Calculated properties

compound & symmetry & case & functional & calculated band gap [eV] & lab value \\
\hline
Li$_{2}$Cu$_{2}$CrTe$_{4}$ & C2/m, monoclinic & - & PBEsol+DMFT & 0.00 & - \\
Ti$_{4}$NbW$_{3}$Cu$_{4}$ & P$\bar{1}$, triclinic & - & hybrid DFT (HSE06) & 0.00 & - \\
MgAgCd$_{2}$Te$_{4}$ & Ama2, orthorhombic & lattice fixed to that of MgAgZn$_{2}$Te$_{4}$ & hybrid DFT (HSE06) & 0.00 & - \\
Sr4Zr3O10 & I4/mmm & +3% uniaxial strain along [100] & hybrid DFT (HSE06) & 4.69 & - \\
AgPbOBr & P4/nmm & at 3 GPa & optB88-vdW & 0.35 & - \\
InSb3S2Te4 & Pm & - & HSE06+D3 & 0.67 & - \\
C$_{3}$S$_{8}$ & P$\bar{1}$, triclinic & under 1 GPa & GLLB-SC & 2.15 & - \\
cubic perovskite cesium lead trichloride & - & +1% biaxial (001) strain at constant perpendicular cell length & vdW-DF-C09 & 1.95 & - \\
KTlCl$_{4}$ & I4$_{1}$/a, tetragonal & (100)-plane biaxial strain: +4.5% & evGW@r²SCAN & 6.08 & - \\
MnCoGe & P6$_{3}$/mmc, hexagonal & [11$\bar{2}$0] axis strained uniaxially by -2.25% & hybrid DFT (HSE06) & 0.00 & - \\
fcc Ar & Fm-3m & - & rVV10 & 8.36 & band gap = 14.16 eV (limit of the j=3/2 exciton series) \\
IrCoNi$_{2}$Al$_{4}$ & Amm2, orthorhombic & - & PBEsol+DMFT & 0.00 & - \\
Ta$_{4}$IrCu$_{3}$ & Pmmm, orthorhombic & - & hybrid DFT (HSE06) & 0.00 & - \\
Hg$_{2}$Be$_{3}$Se$_{3}$Te$_{2}$ & Cm, monoclinic & [010] axis strained uniaxially by -2% & TASK & 1.11 & - \\
Nb$_{2}$CSe$_{2}$ & R$\bar{3}$m, rhombohedral & (0001)-plane biaxial strain: -2% & PBEsol+DMFT & 0.00 & - \\
Pb2NbO4 & I4/mmm & - & DFT (r2SCAN) & 0.00 & - \\
CdAl$_{2}$O$_{4}$ (cadmium aluminate) & P$\bar{4}$2m, tetragonal & - & hybrid DFT (HSE06) & 4.10 & - \\
Ta$_{5}$Al & C2/m, monoclinic & - & WC & 0.00 & - \\
AuZn$_{5}$ & P2$_{1}$/m, monoclinic & -2.25% biaxial (010) strain at constant perpendicular cell length & DFT-PBEsol & 0.00 & - \\
Ag$_{2}$InGaO$_{4}$ & P$\bar{3}$m1, trigonal & - & M06-HF & 9.50 & - \\
Zn$_{2}$Si$_{2}$PSb$_{2}$As & P1, triclinic & P1 ordered phase, 50% dissimilar pairs & HSE12 & 1.20 & - \\
Zr3Se2Te4 & P-3m1 & -0.75% biaxial strain in the (0001) plane & rVV10 & 0.00 & - \\
Ti$_{2}$Co$_{3}$Zn & P$\bar{3}$m1, trigonal & lattice fixed to that of Mn$_{2}$Co$_{3}$Zn & DFT (r2SCAN) & 0.00 & - \\
Sc$_{2}$Ag & I4/mmm, tetragonal & - & r²SCAN+rVV10 & 0.00 & - \\